Calculated properties

Within PET-OMAD-S (machine-learned potential), Mg3ZnSeTe3 (space group Cm) (-0.75% biaxial strain in the (100) plane) (remark: without LO-TO splitting) is found to have a highest optical phonon frequency at Γ of 288 cm⁻¹.
Within rVV10, S3Sn2Te (space group C2/m) is found to have a volume per atom of 27 Å^3/atom.
Within r²SCAN, Ga3Pd2 (space group P-3m1) is found to have a lowest zone-centre optic mode frequency (negative when imaginary) of 97.29 cm⁻¹.
Experimentally, BiKS2 (R-3m) at ambient pressure has a volume of 27.18 Å³/atom (293 K, diffraction). Within PBEsol, BiKS2 (space group R3m) (at 3 gigapascals) is found to have a volume per atom of 25 Å^3/atom.
Within LAK, Sc2HfCu (space group P4/mmm) (remark: doubtful: it includes the strain energy of another functional's geometry) is found to have an E_f of -0.1 eV per atom.
CLi2N2 (space group R-3m) was studied in MACE-MPA-0 (machine-learned potential), where its E_f equals -0.7 eV per atom.
Within r²SCAN, Rb3Cr3SeS5 (space group Cm) (remark: doubtful) is found to have a CBM effective mass of 0.56 m0.
AlB2-type B2Cr ((11-20) plane strained biaxially by +2.25%, remaining dimensions unchanged) was studied in r²SCAN, where its average distance from each atom to its closest neighbor equals 1.933 angstrom, its shortest bond length from Cr to its first coordination sphere equals 2.331 angstrom and its longest center-to-vertex distance in the Cr coordination polyhedron equals 2.356 angstrom.